Computed values

Sc2AlF9 (scandium aluminum fluoride) in P-3m1, -0.8% (0001) biaxial strain | r²SCAN | static dielectric constant ε_0: 6.4
Zn2Sb (zinc antimonide) in P63/mmc | mBEEF (remark: doubtful: it includes the strain energy of another functional's geometry) | formation energy from the elements: 0.14 eV atom⁻¹
TiSn3Se8 (titanium tin selenide) in P2/m | r2SCAN+D3(BJ) | lowest zone-centre optic mode frequency (negative when imaginary): -87.82 cm⁻¹
As2O2Se in I4/mmm | PBEsol | volume: 13.9 Å³ per atom
bixbyite In2O3, +2.4% biaxial strain in (001), no Poisson relaxation | PBEsol | mean in-plane stress (negative in compression): 7.683 GPa
In6AlP4As3 in R3m | r²SCAN | m_h* (harmonic average over directions): 0.164 mₑ
CsCuS (cesium copper sulfide) in Cmcm, +2.4% [010] uniaxial strain | r2SCAN+D3(BJ) | computed lowest direct band-gap energy E_dir: 1.806 eV
Na3LiSr2O4 (sodium lithium strontium oxide) in Cm | B3PW91 | computed bandgap energy: 4.72 eV
ZnTe (zinc telluride) in F-43m | r²SCAN | volume: 28.6 Å³ per atom; vs measured: volume = 28.22 Å³/atom (diffraction)
InAl3N4 in P3m1, +1.6% biaxial strain in the (0001) plane | HSEsol | computed bandgap energy: 2.63 eV
BaZnO2 in P3121 | r2SCAN+D3(BJ) | static dielectric constant ε_0: 13.2
CaNi4S8 (calcium nickel sulfide) in R-3m | r²SCAN | computed bandgap energy: 0.00 eV